{"formula": "cadmium metagermanate (CdGeO3)", "sg": "R-3c", "lab value": "CdGeO3 (C2/c): volume = 13.41 Å³/atom (diffraction)", "xc": "MACE-MPA-0 (machine-learned potential)", "mean atomic volume [Å3/atom]": 10.8}
{"formula": "Fe3CoMnNi", "sg": "P4mm", "xc": "LDA", "spin polarisation of the electronic states near the Fermi level [%]": 2.79, "maximum atom-resolved spin moment [Bohr magnetons]": 1.498}
{"formula": "VNb2TaSi4", "sg": "Pmm2", "xc": "PET-MAD-S 1.6 (machine-learned potential)", "remark": "doubtful: it relaxed to a cell whose proportions differ from the given one's by over 8%; without LO-TO splitting", "highest optical phonon frequency at Γ [cm⁻¹]": 421}
{"formula": "La2FeCoSi2", "sg": "P-4m2", "xc": "LDA", "density of states within about 0.2 eV of the Fermi energy [states/eV per atom]": 0.544}
{"formula": "lithium gallium disulfide (LiGaS2)", "sg": "R-3m", "lab value": "LiGaS2 (Pna21): volume = 20.01 Å³/atom (diffraction)", "xc": "PET-OMat-S (machine-learned potential)", "mean atomic volume [Å3/atom]": 16.8}
{"formula": "ZrMoN2", "sg": "P-6m2", "xc": "MACE-MPA-0 (machine-learned potential)", "mean atomic volume [Å3/atom]": 11.2}
{"formula": "InGa6As7", "sg": "R3m", "case": "ε_biax = -1.6% in the (11-20) plane", "xc": "PET-MAD-S 1.6+D3(BJ) (machine-learned potential)", "mean atomic volume [Å3/atom]": 22.7}
{"formula": "Mn2CuAuIn8", "sg": "P422", "xc": "PW91", "remark": "doubtful: it includes the strain energy of another functional's geometry", "formation energy [eV per atom]": 0.02}